Computed values

With HSE06, we obtain for Ga2TeSe (R3m) a calculated Eg of 1.41 eV. In the lab, GaTe0.5Se0.5 (alloy, monoclinic, C2/m) shows a band gap of 1.8 eV (nanostructure, photoluminescence). With r2SCAN, we obtain for the (0 1 0) surface plane of triphylite (lithium iron phosphate) a γ_surf of 0.78 J/m2.